DFT results

compound & symmetry & functional & remark & calculated bandgap energy [eV] & experiment \\
\hline
tetragonal LiTaMoO$_{6}$ & P-42$_{1}$m, #113 & HSE06 & - & 3.83 & - \\
monoclinic CsLiAl$_{4}$Sb$_{2}$Te$_{4}$ & C2, #5 & HSE06 & - & 1.90 & - \\
TeSeO5 & P-1 & HSE06 & - & 3.17 & - \\
tetragonal CuCdGaS$_{3}$ & I-42d, #122 & r2SCAN & - & 0.95 & - \\
rhombohedral LiIr$_{2}$Sn$_{2}$Ge$_{2}$ & R-3m, #166 & r2SCAN & - & 0.00 & - \\
orthorhombic Mg$_{2}$ScO$_{2}$(BO$_{3}$) & Pbam, #55 & HSE06 & - & 5.57 & - \\
NdZnAsO & R-3m & HSE06 & 4f levels left out & 1.24 & NdZnAsO (P4/nmm): optical gap 1.9 eV (roughly, at an unstated temperature, by optical measurement) \\
tetragonal La$_{2}$Zn$_{2}$SbAsO$_{2}$ & P4mm, #99 & HSE06 & - & 0.90 & - \\
orthorhombic LiBiMgMoO$_{6}$ & Pnma, #62 & HSE06 & - & 4.40 & - \\
BaTiN2 & P3121 & HSE06 & - & 2.48 & - \\
monoclinic Bi$_{3}$AsS$_{6}$ & P2$_{1}$/m, #11 & HSE06+D3 & - & 1.08 & - \\
trigonal Ti$_{9}$SnS$_{16}$ & P-3m1, #164 & r2SCAN & - & 0.00 & - \\
KWO3F & P-6 & DD-r²SCANH with spin-orbit coupling & - & 6.06 & - \\
orthorhombic Be$_{9}$C$_{3}$N$_{2}$ & Pnnm, #58 & HSE06 & - & 2.39 & - \\
tetragonal BeAu$_{2}$O$_{4}$ & I4$_{1}$/a, #88 & r²SCAN+rVV10 & - & 1.29 & - \\
1T-TiTe2 & P-3m1 & r²SCAN+rVV10 & - & 0.00 & band gap 0 eV (metallic, no gap) \\
monoclinic LaY$_{10}$Ta$_{4}$TcO$_{28}$ & P2, #3 & r2SCAN & - & 2.45 & - \\
hexagonal Ca$_{3}$(BO$_{3}$)P & P6$_{3}$/mmc, #194 & r2SCAN & - & 2.98 & - \\
orthorhombic In$_{2}$HfO$_{5}$ & Pnma, #62 & HSE06 & - & 3.12 & - \\
SrCa(O2)2 & C2 & HSE06 & - & 5.28 & - \\
orthorhombic Ca$_{2}$HfO$_{4}$ & Pbam, #55 & HSE06 & - & 5.48 & - \\
Zn15Sn(CN2)16 & C2 & r²SCANh & - & 3.71 & - \\
orthorhombic CuTaSe$_{2}$ & Pnnm, #58 & HSE06 & - & 0.26 & - \\
rhombohedral CdCN$_{2}$ & R-3m, #166 & HSE06 & - & 3.63 & - \\